DFT results

DFT-PBEsol gives InGaN2 [P3m1, no. 156] (+1.2% shear deformation between [0001] and [1-100]) a hole mass (harmonic mean over directions) of 0.139 m_e, an energy relative to the unstrained cell of 0.362 meV/atom and a shear stress of 0.724 GPa. MACE-MPA-0 (machine-learned potential) gives InBN2 [P3m1, no. 156] a formation energy of 0.14 eV per atom. DFT-PBEsol predicts that Bi2TiScO6 [Amm2, no. 38] has a density of states within about 0.2 eV of the Fermi level of 0.319 states/eV per atom. SevenNet-0 (machine-learned potential) predicts that HfNbTi2O8 [Cmm2, no. 35] (remark: without LO-TO splitting) has a highest zone-center phonon of 662 cm⁻¹. DFT-r2SCAN gives NaAuC2N2 [R-3, no. 148] (biaxial ε∥ = -0.5%, (0001) plane) a strain normal to the (0001) plane of 0.232 %. DFT-PBEsol gives InGa4N5 [R3m, no. 160] (biaxial ε∥ = -1.5%, (0001) plane) an electron effective mass of 0.11 electron masses. PBE+U gives Tm2GdMn6Ge6 [I4/mmm] a formation energy of -0.46 eV per atom. vdW-DF-C09 gives Cs2HgSe [Fm-3m, no. 225] a bulk modulus of 25 GPa. rev-vdW-DF2 predicts that PbGe2C [P3m1, no. 156] ((0001) in-plane biaxial strain of -3%, no out-of-plane cell relaxation) (remark: doubtful) has an energy relative to the unstrained cell of 26.08 meV/atom. revTPSS gives Ag3Au3Bi2 [Pm, no. 6] (pressurized to 1.5 GPa) a theoretical band gap of 0.00 eV. Experimentally, MgCuSn (F-43m) has a volume of 20.09 Å³/atom (diffraction). PW91 gives MgCuSn [F-43m, no. 216] a volume of 20.3 Å³ per atom. DFT (LDA) gives In2GaAl2P5 [Cm] a hole mass (harmonic mean over directions) of 0.226 m_e. PBE+U predicts that CdNi2Zn7O10 [P3m1, no. 156] has a largest spin moment on one atom of 1.720 μB. DFT-PBE predicts that HfSi3O8 [P2] (-1.5% biaxial strain in the (001) plane) has a lattice constant a of 4.335 Å, a lattice constant b of 5.070 Å, a lattice constant c of 4.790 Å, a density of 6.181 g/cm³, a mean distance to the nearest neighbour of 1.782 Å and a shortest distance from O to its first shell of neighbours of 1.712 Å. DFT-PBE predicts that TiCr6Ge6 [P6/mmm, no. 191] has a volume of 13.8 Å³ per atom. When Sn3N4 (γ, spinel, Fd-3m) is measured, the band gap is 1.55 eV. DFT-PBEsol predicts that Sn3N4 [P31c, no. 159] has a theoretical smallest direct gap of 0.331 eV. AM05 gives layered LiCoO2 [R-3m, no. 166] (biaxial ε∥ = -1.5%, (11-20) plane) an electron effective mass of 1.53 electron masses. DFT-PBE gives KBiZr2O6 [P4/mmm, no. 123] a formation energy of -2.54 eV per atom. DFT-r2SCAN predicts that MgCeLuGe2 [Cmmm, no. 65] (remark: doubtful: it includes the strain energy of another functional's geometry) has a formation energy of -0.75 eV per atom. DFT-PBE gives ZrTiSi2 [P21/m, no. 11] (biaxial ε∥ = +1%, (100) plane) a longest distance from Ti to its first shell of neighbours of 2.867 Å and a strain normal to the (100) plane of -0.521 %. PBE+U predicts that CuInF4 [R-3m, no. 166] has a largest spin moment on one atom of 0.000 μB. DFT-PBE predicts that KFe2S6 [Fd-3m, no. 227] (at the lattice parameters of KOs2S6) has a magnetic moment of 0.53 μB per atom. PBE+D3(BJ) gives W4SSe7 [P3m1, no. 156] (uniaxial strain ∥ [11-20]: -2%) a mean transverse strain of 0.324 %. PET-OMat-S (machine-learned potential) gives In3AlN4 [Pm] a shear modulus (Hill average) of 65.67 GPa, a Young's modulus (Hill average) of 169.2 GPa, a Poisson's ratio (Hill average) of 0.288, a Vickers hardness (empirical estimate) of 9.917 GPa, a longitudinal speed of sound in a polycrystal of 6.018 km/s and a transverse speed of sound in a polycrystal of 3.283 km/s.